Calculated properties

Sn6MnLa17O36 in P1, No. 1 by r²SCAN -> heat of formation -3.1 eV atom⁻¹
ReRb3N3 in P21/c, No. 14 by an optimally tuned hybrid (PBE-based, with a spin-orbit correction) -> offset of the lowest direct gap above the band gap, calculated with the optimally tuned hybrid 0.07 eV
perovskite potassium trifluoronickelate in Pm-3m, No. 221 by r²SCAN -> computed E_g^dir 3.26 eV; vs experimental value: band gap 6.2 eV (cubic perovskite, approximate value)
cadmium carbodiimide in R-3m, No. 166 by r2SCAN+rVV10 -> volume per atom 13 Å^3/atom; vs experimental value: volume 13.10 Å³/atom (diffraction)
scandium(III) selenite in P63/m, No. 176 by G0W0 with the Bethe-Salpeter equation (from r2SCAN) (remark: estimated for the indirect exciton, with the direct one at 6.17 eV) -> computed optical bandgap at the G0W0/BSE level 6.05 eV
MgCoAl2 in Cmcm by r²SCAN -> heat of formation -0.2 eV atom⁻¹
SnHgCs2Te4 in I-42m, No. 121 by r2SCAN+rVV10 -> G-modulus 10 GPa, modulus of elasticity in tension 26 GPa
FeCe2O5 in Pnma, No. 62 by r²SCAN -> maximum local magnetic moment 3.64 μ_B, spontaneous magnetization 0.00 T, E(lowest non-FM order) − E(FM) -105 meV per magnetic atom
Mg4ZnO5 in C2/m by r2SCAN, without spin-orbit coupling, over all directions -> electron band mass 0.36 m0
Ta5Ge3B(21-30) in P63/mcm, No. 193 by r²SCAN -> vacuum work function 4.5 eV
Ti5In2N3(0001) in R-3m, No. 166 by RPBE (remark: on the Ti side of (0001), nearest to Ti) -> RPBE activation energy for N2 dissociation from the gas phase 0.03 eV
LaBi3Te6 in R3m by r2SCAN+rVV10 -> D_calc 7.07 g/cm3, decomposition energy ΔE_d (compound minus competing phases) 50 meV atom⁻¹, atomization energy per atom 3.31 eV atom⁻¹
TiSc2N3 in P-3m1, No. 164 by r²SCAN -> area-weighted mean surface energy from the Wulff construction 1.391 J/m², Wulff area fraction of the main facet family 100 %, Wulff shape flatness 1, elongation ratio of the Wulff shape 1.01, sphericity of the Wulff shape 0.81, E_f of a 5 nm nanoparticle -1.966 eV atom⁻¹
Zn4Ni15Ge in P4/mmm, No. 123 by r²SCAN -> B_0 197 GPa
IrY3O6 in R-3, No. 148 by G0W0 from r2SCAN (with r2SCAN's spin-orbit coupling added) -> computed smallest direct gap from G0W0 with spin-orbit coupling 3.85 eV, lowest direct bandgap relative to the fundamental bandgap (one-shot GW with spin-orbit interaction) 0.00 eV
Cu2ZnSiTe2Se2 in C2, (100) surface by r2SCAN+rVV10 (remark: about 0.6 eV more on a face of like energy) -> E_vac − E_CBM (semilocal DFT) 3.67 eV, semi-local DFT ionization potential (IP) 4.58 eV
tetragonal strontium magnesium tungstate(110) by r²SCAN (remark: on (110), O next to Mg and Sr, H to Mg, O and Sr) -> H2O dissociation barrier relative to the adsorbed molecule at the r2SCAN level 0.05 eV, r2SCAN saddle-point energy for H2O dissociation -1.10 eV
GeTa3Te6(010) in Pnma, No. 62 by r²SCAN (remark: on (010), O next to Te, H to Ta and Te) -> H2O dissociation barrier relative to the adsorbed molecule at the r2SCAN level 2.78 eV, dissociative adsorption barrier of gas-phase H2O (r2SCAN) 2.68 eV, r2SCAN saddle-point energy for H2O dissociation 2.68 eV
MgCu8Sr7O16 in Cm, No. 8 by r2SCAN+U -> net magnetic moment μ 0.0 μB/atom
CrLa15Ba8O32 in R-3m, No. 166 by HSE06 -> heat of formation -3.2 eV atom⁻¹
TaLu3O7 in C2221, No. 20 by PBE0 -> computed electronic band gap 5.9 eV
Nb2NiSi2 in Immm, (121) surface by r²SCAN (remark: on (121), with the saddle 0.43 eV below the gas) -> dissociative adsorption barrier of gas-phase H2 (r2SCAN) 0 eV
Ni5Ta(010) in Cmmm, No. 65, nonmagnetic calculation by r²SCAN -> surface energy per unit area 2.3 J/m²
Pd2GaSb in P21/c by r²SCAN -> heat of formation -0.5 eV atom⁻¹